First-principles data

According to r2SCAN, ε-OTi ((10-10) in-plane biaxial strain of -1.6%) has a calculated Eg of 0.0 eV.

According to r2SCAN, A15 GeNb3 (uniaxial strain ∥ [110]: -0.75%) has a calculated Eg of 0.0 eV. In experiments on unstrained GeNb3 (Pm-3n), the band gap is 0 eV (a metal, no gap).

According to LDA, CaPtWO6 (P312) has a calculated Eg of 2.0 eV.

According to HSE06, Pb3Ge2Sn (P3m1) has a calculated Eg of 0.0 eV.

At the TM level, hexagonal PRbZn (#194) shows a calculated Eg of 0.8 eV.

At the r²SCAN+SOC level, cubic CuRuZn2 (#225) shows a calculated Eg of 0.0 eV.

At the r²SCAN+D3(BJ) level, monoclinic ordered In0.5Ga0.5S0.5Se0.5 (#8) shows a calculated Eg of 0.9 eV.

According to LDA, tetragonal AgPd2Pt (#123) has a calculated Eg of 0.0 eV.